Computed values

MgCd5S4Se2 [Cm] by GW (G0W0 from r2SCAN) → calculated band gap 2.35 eV
CaPd2Zn2 [I4/mmm, tetragonal] by PET-MAD-S 1.6 (machine-learned potential) (remark: without LO-TO splitting) → top optical phonon 193 cm⁻¹
L12 TiPd3 by r²SCAN → volume 14.7 Å³ per atom [experimental value: volume = 13.94 Å³/atom (diffraction)]
RbK2LaCl6 [R3, rhombohedral], +3% [0001] uniaxial strain by r²SCAN → energy relative to the unstrained cell 0.962 meV/atom, uniaxial stress, positive in tension 0.291 GPa
HfGe2 [Cmcm, orthorhombic], -4.5% (010) biaxial strain by r²SCAN → density of states within about 0.2 eV of the Fermi level 0.280 states/eV per atom, energy relative to the unstrained cell 62.36 meV/atom, mean in-plane stress, positive in tension -13.46 GPa
Ti3TaC [Pm-3m, cubic] by N12 (remark: without LO-TO splitting) → top optical phonon 632 cm⁻¹
YPt2Zn [P4/mmm, tetragonal] by PBEsol → resistivity at 300 K 20.9 μΩ cm
Ga2AlB3N2P4 [Cm], +1.5% biaxial strain in the (001) plane by SCAN+rVV10 → calculated band gap 0.43 eV
HfSn3SSe7 [P3m1, trigonal] by vdW-DF2 → energy of formation -0.53 eV per atom
LaAuZn2Sn [Imm2, orthorhombic] by HSE06 (remark: doubtful: it includes the strain energy of another functional's geometry) → energy of formation -0.58 eV per atom
ordered LaI0.5Br2.5 [Cm, monoclinic] by SevenNet-l3i5+D3(BJ) (machine-learned potential) → shear modulus (Hill average) 12.12 GPa, Young's modulus (Hill average) 30.71 GPa, highest zone-centre vibration of the computed cell 154.2 cm⁻¹, energy of mixing from LaI3 and LaBr3 in the Cmcm structure 8.224 meV/atom, Poisson's ratio (Hill average) 0.267
LiCu3TiSe4 [P-43m] by PBEsol → static permittivity 9.2
SbInF6 [R-3, rhombohedral] by SCAN+rVV10 → energy of formation -2.56 eV per atom
AgIn2 [Fm-3m] by LDA → density of states within about 0.4 eV of the Fermi level 0.346 states/eV per atom
MoRh2 [Cmcm, orthorhombic] by PBEsol → energy of formation -0.27 eV per atom
Rh2AgGa3 [P4/mmm] by AM05 → density of states within about 0.2 eV of the Fermi level 0.355 states/eV per atom
SnO2 [I-42d, tetragonal] by r²SCAN → volume 22.4 Å³ per atom [experimental value: SnO2 (P42/mnm): volume = 11.97 Å³/atom (diffraction)]
Cs3RbAs4H4 [P1] by HSE06 → density 3.664 g/cm³, mean distance to the nearest neighbour 2.048 Å, lattice constant a 6.777 Å, lattice constant b 7.615 Å, lattice constant c 7.629 Å, mean distance from Cs to its 3 nearest neighbours 3.098 Å
HfP2 [P4/nmm] by HSE06 → volume 16.3 Å³ per atom
KCaAs [P4/nmm] by PBEsol → static permittivity 15.4
BeZn2Te3 [P3m1], at 0.5 GPa by HSE06 (remark: without LO-TO splitting) → top optical phonon 477 cm⁻¹
InZr2Ti [P4/mmm] by WC → energy of formation -0.18 eV per atom
K2NiF4-type Ca2SiO4 [I4/mmm, tetragonal] by PBE0 → calculated smallest direct gap 7.709 eV
CuCdAlSe3 [Cm, monoclinic] by r²SCAN → mean distance from the Se site to its 4 nearest neighbours 2.498 Å
GaAl4BAs6 [Cm, monoclinic] by r²SCAN → energy of formation -0.41 eV per atom
Mg3Cd2ZnTe6 [P-4m2] by SCAN0 → calculated band gap 3.18 eV
Ba3Pd3Zn3Ga2Si [Cm] by PET-OMAD-S (machine-learned potential) → bulk modulus 51 GPa
AlB2N3 [Imm2], -1% biaxial strain in the (010) plane by DD-RSH-CAM → calculated smallest direct gap 5.555 eV
Bi2SiO5 [Cmc21] by DD-RSH-CAM → calculated smallest direct gap 4.876 eV
LaYO3 [P21/m, monoclinic] by r²SCAN (remark: without LO-TO splitting) → top optical phonon 549 cm⁻¹
Ag2HfBr6 [P-31m, trigonal] by HSE06+D3 → highest zone-centre vibration of the computed cell 196.2 cm⁻¹
SiGe3S4Se4 [P1, triclinic] by r²SCAN → mean electron mass 1.02 electron masses